evGW0@r²SCAN predicts that C2Cl4S2 (space group P21/c) has a calculated bandgap of 5.64 eV.

SOGGA gives Sr2CaTe3 (space group P-3m1) a volume per atom of 34.1 Å^3/atom.

DFT-PBEsol gives CsNaK2I4 (space group P2/m) a bulk modulus K of 12 GPa.

DFT-HSE06 gives YAuGe (space group P63mc) a volume per atom of 20.8 Å^3/atom. Experimentally, it has a volume of 20.52 Å³/atom (diffraction).

MEAM (force field) predicts that Cr3Co (space group Pmmm) has a lowest zone-centre optic mode frequency (negative when imaginary) of 86.15 cm⁻¹.

PET-OMAD-S (machine-learned potential) gives Ba2P (space group Fm-3m) a bulk modulus K of 35 GPa.

PET-OMat-S (machine-learned potential) gives Mg3NbN3 (space group Cmcm) a Debye temperature from elastic constants of 511.0 K.

DFT-r2SCAN gives In3Al5P6Sb2 (space group R3m) a ΔH_f of -0.43 eV/atom.

MS0 gives Ba2Au3Ga (space group Pmm2) a near-Fermi-level density of states (DOS, window half-width ≈ 0.2 eV) of 0.541 states/eV per atom.

PET-OMAD-S (machine-learned potential) gives SrPtAs2 (space group P2/m) a volume per atom of 23.1 Å^3/atom.

PET-MAD-S 1.6 (machine-learned potential) gives MgCd3SeTe3 (space group Pmm2) (+1% [010] uniaxial strain) a strain-induced change in total energy of 0.365 meV per atom and a σ_uniaxial (tensile > 0) of 0.350 GPa.

r²SCAN+D3(BJ) predicts that Pd4S (space group P-421c) (+2% uniaxial strain along [110]) has a near-Fermi-level density of states (DOS, window half-width ≈ 0.2 eV) of 0.496 states/eV per atom, a strain-induced change in total energy of 2.269 meV per atom and a σ_uniaxial (tensile > 0) of 2.497 GPa.